First-principles data

compound  symmetry  case  theory  volume [Å³/atom]  lab value
Cu3InTe4  P-4m2  -  DFT-r2SCAN  28  -
ScAsO3  R3m  -  DFT-r2SCAN  15  -
Li3Au  Fm-3m  -  r2SCAN+rVV10  15  volume = 15.64 Å³/atom (diffraction)
LaPt8  I4/mmm  -  DFT-r2SCAN  17  -
SrCaU2O8  R-3m  -  PBE0  13  -
Hf2Ti3Si4  P2_1/c  -  DFT-r2SCAN  16  -
inverse perovskite Sr3SnO  -  -  r2SCAN+rVV10  27  -
MgZnSi2Sb4  I-4  -  DFT-r2SCAN  29  -
YPb2  P6/mmm  -  DFT-r2SCAN  30  YPb2 (Cmcm): volume = 27.77 Å³/atom (diffraction)
Sc3Te2S  C2/m  -  r2SCAN+rVV10  22  -
cubic Mg3Sb2  -  -  r2SCAN+rVV10  29  Mg3Sb2 (P-3m1): volume = 26.18 Å³/atom (diffraction)
Zr3Mo8SiO32  C2  -  r2SCANh  13  -
Ho2NiMnO6  P21/c  -  r2SCAN+U  11  -
Cu2InGaSe4  I-4  -  DFT-r2SCAN  23  -
Ba11Sb10  Immm  -  r2SCAN+rVV10  39  volume = 38.60 Å³/atom (diffraction)
CeCo2Ge2  I4/mmm  -  DFT-r2SCAN  17  -
NaAg15Cd8Si8S32  P1  -  r2SCANh  22  -
Pd5Te2  C2/m  -  r2SCAN+rVV10  17  -
CdGaF5  C2/c  no spin  DFT-r2SCAN  14  -
Li4Pt3Si  R32  -  DFT-r2SCAN  14  -
Cu2HgSnTeS3  Cm  -  DFT-r2SCAN  23  -
Na5GeAs3  P2_1/c  -  DFT-r2SCAN  23  volume = 23.53 Å³/atom (diffraction)
In7OsV8O32  C2/m  -  DFT-HSE06  13  -
Zr3WN6  Cmc21  -  DFT-r2SCAN  12  -